* tetragonal HfNi2Si2 (#139): DFT (r2SCAN) formation energy from the elements -0.78 eV per atom
* hexagonal Li2PtSi3 (#194): BEEF-vdW total magnetic moment per atom 0.00 μB per atom
* PaAl4 (Cmmm): DFT (r2SCAN) density 5.94 g/cm^3, energy relative to competing phases 59 meV per atom, cohesive energy (E_coh) 4.32 eV per atom, density of states at the Fermi level 0.95 per eV per atom
* trigonal ZnTaAsO6 (#149): DFT (r2SCAN) total magnetic moment per atom 0.00 μB per atom
* hexagonal La2Ni2I (#187): DFT (r2SCAN) density 6.64 g/cm^3, energy relative to competing phases 7 meV per atom, cohesive energy (E_coh) 4.46 eV per atom, density of states at the Fermi level 0.89 per eV per atom
* tetragonal caesium tetrachloropalladate(II) (#139): hybrid DFT (HSE06) calculated electronic band gap 3.39 eV
* trigonal TiBrCl (#164), ISPIN = 1: HSE06+D3 formation energy from the elements -1.47 eV per atom
* tetragonal CsRhPb4 (#125): DFT-PBE density 8.27 g/cm^3, energy relative to competing phases -14 meV per atom, cohesive energy (E_coh) 3.19 eV per atom, density of states at the Fermi level 0.28 per eV per atom
* CuGaSe2 doped to 10^19.23 cm⁻³ with beryllium and prepared at a growth temperature of 490 °C, a copper share of 1 and an anion share of 1: HSE with 33% exact exchange (remark: in holes, at the solubility limit) log10 of the doping limit in cm⁻³ 19.52
* Pt3Sn/Ru/Pt(111) at −2% strain, 100 °C: RPBE harmonic vibrations wavenumber of the C–O stretching vibration of CO adsorbed atop 2056 cm-1
* ThNF (F-43m): DFT (r2SCAN) modulus of rigidity 73.9 GPa, elastic modulus 194 GPa
* HfO2: the (−111) surface of monoclinic HfO2 with 1 O and 4 H added, structure 75f296: DFT (r2SCAN) E − E_start -2.62 eV
* Ta9O21(AsO4) (I-4): DD-r2SCANH with spin-orbit coupling lowest direct band-to-band transition energy minus band gap in DD-r2SCANH 0.03 eV
* ScNiSi (Pnma): DFT (r2SCAN) formation energy from the elements -0.91 eV per atom
* rhombohedral cuprous iodide (#160): DFT (r2SCAN) total magnetic moment per atom 0.00 μB per atom
* orthorhombic RhCu6Au (#65): DFT (r2SCAN) total magnetic moment per atom 0.00 μB per atom
* tetragonal AcPtInSn2 (#129): DFT (r2SCAN) density 9.77 g/cm^3, energy relative to competing phases 27 meV per atom, cohesive energy (E_coh) 4.36 eV per atom, density of states at the Fermi level 0.27 per eV per atom
* β-MnO2 (P42/mnm): DFT (r2SCAN) overpotential for the oxygen evolution reaction (OER) 0.90 V, reaction Gibbs energy ΔG of the OH-to-O step 2.13 eV, free energy of adsorption ΔG_ads of OH 1.20 eV, distance of the descriptor ΔG(*O) − ΔG(*OH) from 1.6 eV 0.53 eV
* RbNaZrF6 (P3m1): DFT-PBEsol density 3.52 g/cm^3
* Hf in a dilute Rh–Hf alloy at 680 °C: our DFT code (LDA) binding energy of the solute–vacancy pair 0.111 eV, activation energy for vacancy–solute exchange 1.10 eV, ΔV_rel(solute) 5.19 Å3, log10 impurity diffusivity [cm^2/s] -20.36
* S–Al pair in 15-µm-thick silicon with a doping concentration of 1×10¹⁴ cm⁻³: VASP (PBE, full mesh) last defect level's depth below E_c 0.402 eV, log10 of the dark current per unit area -17.0 A/cm²
* tetragonal LaDy3V4O16 (#115): DFT (r2SCAN) formation energy from the elements -3.29 eV per atom
* orthorhombic SnSiS3 (#62), (011) face: r2SCAN+rVV10 specific surface energy 0.20 J/m2
* monoclinic Ag2CdGa4Se8 (#3): r2SCAN+rVV10 total magnetic moment per atom 0.00 μB per atom
* tetragonal Hg2CdF6 (#139): r2SCAN+rVV10 total magnetic moment per atom 0.00 μB per atom
* cubic Mn3GeC (#221): DFT (r2SCAN) maximum on-site magnetic moment 3.00 Bohr magnetons, magnetisation μ_0M 0.00 T, Fermi-level spin polarization magnitude 0.0 %, ferromagnetic stabilization energy relative to the lowest competing magnetic order -56.8 meV per magnetic atom
* rock-salt AgF (Fm-3m): hybrid DFT (HSE06) calculated electronic band gap 1.36 eV [measured: band gap 2.8 eV (4.8 K)]
* La3Rh4Ge4 (I4/mmm): DFT-PBEsol formation energy from the elements -0.90 eV per atom
* tetragonal CsPd2Si2 (#139), (001) face, another cut of the same face: r2SCAN+rVV10 specific surface energy 0.66 J/m2
* tetragonal BaCo2Ge2 (#139), (001) face, another termination, nonmagnetic calculation: DFT-PBE specific surface energy 0.90 J/m2
* tetragonal B2AsP (#122): the study of doping limits (r2SCAN+rVV10, against HSE06's band edges) p-type pinning level E_pin − E_VBM -0.94 eV, E_C − E_F at the n-type doping limit -0.30 eV
* orthorhombic CeEuRu6B4 (#47), (001) face: RPBE adsorption energy of atomic nitrogen at the GGA-RPBE level -1.24 eV, adsorption energy of atomic oxygen at the GGA-RPBE level -1.10 eV, DFT-RPBE ΔΔE_ads(N − O) -0.14 eV